DFT results

Zr-Ru-Sn compound ZrRu$_2$Sn (Fm$\bar{3}$m, No. 225), biaxially strained by -0.5% in the (001) plane by MACE-MPA-0 (machine-learned potential) (remark: without LO-TO splitting) => top zone-centre optical mode 214 1/cm
TeAsBr (P3m1, No. 156) by DFT-LDA (remark: without LO-TO splitting) => top zone-centre optical mode 236 1/cm
Rb$_4$H$_4$TeS$_3$ (Cm, No. 8) by r2SCAN meta-GGA (remark: without LO-TO splitting) => top zone-centre optical mode 4283 1/cm
Mg$_2$Zn$_3$S$_2$Te$_3$ (R3m, No. 160) by DFT (PBEsol) (remark: without LO-TO splitting) => top zone-centre optical mode 354 1/cm
InGa$_2$Al$_3$Sb$_6$ (indium gallium aluminum antimonide) (P3m1, No. 156) by r2SCAN meta-GGA (remark: without LO-TO splitting) => top zone-centre optical mode 327 1/cm
Li-Pd compound Li$_5$Pd (P$\bar{6}$2m, No. 189) by PET-MAD-S 1.6 (machine-learned potential) (remark: without LO-TO splitting) => top zone-centre optical mode 431 1/cm
Zr$_2$C (zirconium carbide) (P$\bar{3}$m1, No. 164), keeping the Nb$_2$C lattice by r2SCAN meta-GGA (remark: without LO-TO splitting) => top zone-centre optical mode 623 1/cm
VGe (vanadium germanide) (P2$_1$3, No. 198) by HSE06 hybrid DFT (remark: without LO-TO splitting) => top zone-centre optical mode 344 1/cm
delafossite CuInO$_2$ (R$\bar{3}$m, No. 166), -1.5% axial strain in the [11$\bar{2}$0] direction by HISS (remark: without LO-TO splitting) => top zone-centre optical mode 707 1/cm; vs experiment: unstrained CuInO2 (3-layer polytype, R-3m): highest zone-centre phonon 678 cm⁻¹ (powder, Raman)
SrPb$_2$O$_2$I$_2$ (C2/m, No. 12), biaxially strained by +2% in the (001) plane by rVV10 (remark: without LO-TO splitting) => top zone-centre optical mode 382 1/cm
In$_2$GaAlSb$_4$ (indium gallium aluminum antimonide) (P$\bar{4}$m2, No. 115) by r2SCAN meta-GGA (remark: without LO-TO splitting) => top zone-centre optical mode 316 1/cm
AuGaTe2 (P1), -1% biaxial strain in the (001) plane by PET-OMat-S+D3(BJ) (machine-learned potential) (remark: without LO-TO splitting) => top zone-centre optical mode 236 1/cm
CN (Pnnm), -4.5% biaxial strain in the (010) plane by DFT (PBEsol) (remark: without LO-TO splitting) => top zone-centre optical mode 1473 1/cm; vs experiment: unstrained CN (Pbca): highest zone-centre phonon 2340 cm⁻¹ (20 K, Raman spectroscopy)
YClBr$_2$ (C2/m, No. 12), biaxially strained by +2.25% in the (001) plane by HSE06+D3 (remark: without LO-TO splitting) => top zone-centre optical mode 257 1/cm
Ga$_2$TeSe (P$\bar{6}$m2, No. 187) by vdW-DF2 (remark: without LO-TO splitting) => top zone-centre optical mode 256 1/cm
Li2RbF3 (Immm) by AM05 (remark: doubtful: it relaxed to a cell whose proportions differ from the given one's by over 8%; without LO-TO splitting) => top zone-centre optical mode 474 1/cm
CaMg$_3$Bi$_2$N$_6$ (calcium magnesium bismuth nitride) (P1, No. 1) by PET-OMat-S (machine-learned potential) (remark: without LO-TO splitting) => top zone-centre optical mode 627 1/cm
CuZn2GaTe4 (I-42m), -0.8% biaxial strain in the (100) plane by DFT (PBEsol) (remark: without LO-TO splitting) => top zone-centre optical mode 203 1/cm
Ba$_3$SrTa$_2$O$_9$ (barium strontium tantalum oxide) (P$\bar{3}$m1, No. 164), ε$_{biax}$ = +2.4% in the (10$\bar{1}$0) plane, all other strains zero by DFT (PBEsol) (remark: without LO-TO splitting) => top zone-centre optical mode 801 1/cm
Al$_2$SSe$_2$ (Imm2, No. 44), keeping the Ga$_2$SSe$_2$ lattice by PET-OMAD-S (machine-learned potential) (remark: without LO-TO splitting) => top zone-centre optical mode 478 1/cm
Nb-W compound Nb$_5$W (C2/m, No. 12) by DFT (PBEsol) (remark: without LO-TO splitting) => top zone-centre optical mode 220 1/cm
InAl2P3 (I-4m2), +1% uniaxial strain along [001] by r2SCAN meta-GGA (remark: without LO-TO splitting) => top zone-centre optical mode 440 1/cm
PbCdSn2Se4 (C2/m), +1.5% biaxial strain in the (010) plane by HSE06 hybrid DFT (remark: without LO-TO splitting) => top zone-centre optical mode 152 1/cm
Nb-Pd compound NbPd (P4/nmm, No. 129) by PET-OMat-S (machine-learned potential) (remark: without LO-TO splitting) => top zone-centre optical mode 220 1/cm
BaPbBO3Br (P3), -1.2% biaxial strain in the (0001) plane by r2SCAN meta-GGA (remark: without LO-TO splitting) => top zone-centre optical mode 1230 1/cm
MgCa2F6 (P-31m) by DFT (PBEsol) (remark: without LO-TO splitting) => top zone-centre optical mode 426 1/cm
K$_2$PbSe$_2$O$_8$ (R$\bar{3}$m, No. 166) by r2SCAN meta-GGA (remark: without LO-TO splitting) => top zone-centre optical mode 898 1/cm
alpha-SnO (P4/nmm), -3% uniaxial strain along [110], other dimensions held by optB88-vdW (remark: without LO-TO splitting) => top zone-centre optical mode 479 1/cm
Pb$_4$SSe$_2$Te (Cmmm, No. 65) by r2SCAN meta-GGA (remark: without LO-TO splitting) => top zone-centre optical mode 166 1/cm
V-Co-Ag compound V$_4$CoAg (P4/mmm, No. 123) by HSE06 hybrid DFT (remark: without LO-TO splitting) => top zone-centre optical mode 321 1/cm
L12 Pt$_3$Sn by DFT-LDA (remark: without LO-TO splitting) => top zone-centre optical mode 180 1/cm
Ga4AlSb4As (I-4m2) by r2SCAN meta-GGA (remark: without LO-TO splitting) => top zone-centre optical mode 342 1/cm